Simulation summary

CdMnSSe in Cm, No. 8, +1.2% shear strain between [010] and [001] by HSEsol → highest spin magnetic moment among all atomic sites 4.400 Bohr magnetons
monoclinic Na3CrF6 by PBE+U → highest spin magnetic moment among all atomic sites 2.910 Bohr magnetons
Mg2Fe2OF6 in Fd-3m, No. 227 by PBE+U → highest spin magnetic moment among all atomic sites 3.780 Bohr magnetons
MnSe in Fm-3m, No. 225 by HSE06 → highest spin magnetic moment among all atomic sites 4.397 Bohr magnetons
Mn3PtN in P-4m2, No. 115 by HSE06 → highest spin magnetic moment among all atomic sites 3.814 Bohr magnetons
MgMnZnN3 in Cc, No. 9, spins alternating (001) planes by PBE → highest spin magnetic moment among all atomic sites 1.195 Bohr magnetons, energy difference ΔE with respect to the ferromagnetically initialised state 41.09 meV per Mn atom
Li2Mn3F8 in R-3m, No. 166 by LDA → highest spin magnetic moment among all atomic sites 4.418 Bohr magnetons
VNiP2S6 in C2, No. 5 by PBE → highest spin magnetic moment among all atomic sites 2.160 Bohr magnetons
BaMoP2O8 in C2/m, -1% uniaxial strain along [001] by LDA → highest spin magnetic moment among all atomic sites 1.544 Bohr magnetons; vs observed: unstrained BaMoP2O8 (monoclinic yavapaiite-type, C2/m): ordered moment = 1.42 μB (for Mo, 1.5 K, neutron powder diffraction)
1T-Li2MnO2, +0.5% uniaxial strain along [0001] by SCAN → highest spin magnetic moment among all atomic sites 4.513 Bohr magnetons
Sr4Mn6SO16 in Fmm2, No. 42 by PBE+U → highest spin magnetic moment among all atomic sites 3.710 Bohr magnetons
KFeTi3O8 in Cm, No. 8 by r2SCAN → highest spin magnetic moment among all atomic sites 4.100 Bohr magnetons
Ba2CdOsO6 in Fm-3m by HSEsol → highest spin magnetic moment among all atomic sites 1.462 Bohr magnetons
Ni2Sn2O7 in Fd-3m, No. 227 by PBE+U → highest spin magnetic moment among all atomic sites 1.520 Bohr magnetons
Ag2MnCr3O8 in R3m by r2SCAN → highest spin magnetic moment among all atomic sites 4.390 Bohr magnetons
YAgV2O6 in Pmn21 by PBE+U → highest spin magnetic moment among all atomic sites 1.020 Bohr magnetons
NaEuHfWO6 in F-43m, No. 216 by r2SCAN → highest spin magnetic moment among all atomic sites 6.522 Bohr magnetons
Cr4OS3Br4 in Pmm2 by rev-vdW-DF2 → highest spin magnetic moment among all atomic sites 2.992 Bohr magnetons
Ni9Al2Ge in P-3m1, No. 164 by r2SCAN → highest spin magnetic moment among all atomic sites 0.276 Bohr magnetons
LiGdMo2O8 in P2/c, No. 13 by PBE+U → highest spin magnetic moment among all atomic sites 6.840 Bohr magnetons
BiCrO3 in R32, No. 155, -3% uniaxial strain along [0001], other dimensions held by PBE+U → highest spin magnetic moment among all atomic sites 2.933 Bohr magnetons; vs observed: unstrained BiCrO3 (C2/c): ordered moment = 2.55 μB (for Cr, by neutron diffraction)
CaSrMn2O6 in P4/mmm, No. 123 by LAK (remark: not the ground state) → highest spin magnetic moment among all atomic sites 2.834 Bohr magnetons
CaNiSi2O6 in C2/c, No. 15, -1% uniaxial strain along [001] by PBE → highest spin magnetic moment among all atomic sites 1.621 Bohr magnetons, ΔE vs. the undeformed cell 0.634 meV/atom, axial stress under uniaxial loading (tensile positive) -1.556 GPa
EuAg3Hg2 in Cmmm, No. 65 by PBEsol → highest spin magnetic moment among all atomic sites 6.598 Bohr magnetons
Pb3MnV2O9 in Cmcm, No. 63 by PBE+U → highest spin magnetic moment among all atomic sites 4.560 Bohr magnetons
Li3FeNi4O8 in C2/m by PBE+U → highest spin magnetic moment among all atomic sites 4.240 Bohr magnetons
cubic perovskite BaRuO3 by PBE (remark: doubtful) → highest spin magnetic moment among all atomic sites 1.478 Bohr magnetons
ZnMnF5 in C2/c by r2SCAN → highest spin magnetic moment among all atomic sites 3.750 Bohr magnetons
AgCuCr2O4 in C2/m, +6.75% shear strain between [100] and [010] by PBE+rVV10L+U → highest spin magnetic moment among all atomic sites 2.918 Bohr magnetons
Li7Mn4RhO12 in C2, No. 5 by rSCAN → highest spin magnetic moment among all atomic sites 3.647 Bohr magnetons
TiHf2NbO8 in Pmmm, No. 47, +2.4% biaxial strain in the (100) plane by LDA (remark: doubtful: the smearing may have much effect on the result) → highest spin magnetic moment among all atomic sites 0.000 Bohr magnetons
SrCoF5 in C2/c, No. 15 by PBE+U → highest spin magnetic moment among all atomic sites 3.260 Bohr magnetons